DFT results

Compound	Symmetry	System	Method	Remark	Result	expt.
trigonal HfRuBr6	P-31m, trigonal	-	HSE06+D3	-	calculated band gap Eg 3.10 eV	-
GaAlB2Sb4	Pmm2	-	PBE0+SOC	-	atomic volume 23.1 Å^3/atom	-
tetragonal Cu5SnSi	P4/mmm, tetragonal	-	SevenNet-0 (machine-learned potential)	-	formation enthalpy 0.01 eV atom⁻¹	-
tetragonal TaNbMo	I4/mmm, tetragonal	-	DFT (r2SCAN)	-	density of states N(E) averaged over approximately EF ± 0.4 eV 0.912 states/eV per atom; frequency of the highest optical mode at Γ in the computed cell 243.4 1/cm; TaMo2–TaNb2 mixing energy (P4/mmm endmembers as reference) 14.92 meV per atom	-
La2CuZnSi2	P-6m2	-	DFT (r2SCAN)	doubtful: two programs disagree under PBEsol	free-carrier plasma energy in the c direction 0.862 eV; ρλ along the c-axis 120.2 10⁻¹⁶ Ω m²	-
tetragonal ScPt2Zn	I4/mmm, tetragonal	-2.25% uniaxial deformation along [100]	r2SCAN+SOC	-	atomic volume 15.5 Å^3/atom	-
Mo2Ag2Cu	I4mm	-	DFT (PBEsol)	without LO-TO splitting	top zone-centre optical mode 228 1/cm	-
SrSnSe2	Cm	-	HSEsol	-	calculated direct band gap 0.759 eV	-
orthorhombic GaBiS4	Cmmm, orthorhombic	-	WC	-	density of states N(E) averaged over approximately EF ± 0.2 eV 0.694 states/eV per atom	-
beta-arsenic telluride	-	-	r2SCAN+D3(BJ)	without LO-TO splitting	top zone-centre optical mode 207 1/cm	highest zone-centre phonon 198.3 cm⁻¹ (powder, 295 K, Raman scattering)
cubic Rb2PdH6	Fm-3m, cubic	+1.6% uniaxial deformation along [110]	DFT-LDA	-	atomic volume 15.7 Å^3/atom	-
tetragonal Ba2HfS4	I4/mmm, tetragonal	-1.5% (001) biaxial strain	DFT (r2SCAN)	doubtful	static dielectric constant ε0 27.1	-
In4GaNAs4	I-4	-	DFT (PBEsol)	-	formation enthalpy -0.14 eV atom⁻¹	-
inverse perovskite Ti3InN	-	+1.5% uniaxial deformation along [001]	MACE-MPA-0 (machine-learned potential)	-	wavenumber of the lowest-lying optical phonon at the Brillouin zone centre (negative if imaginary) 125.2 1/cm	-
monoclinic SnTeS4	P2/m, monoclinic	-	r2SCAN+rVV10	-	formation enthalpy -0.26 eV atom⁻¹	-
rhombohedral CdGaBiSe	R3m, rhombohedral	-	DFT (PBEsol)	-	density of states N(E) averaged over approximately EF ± 0.2 eV 0.036 states/eV per atom	-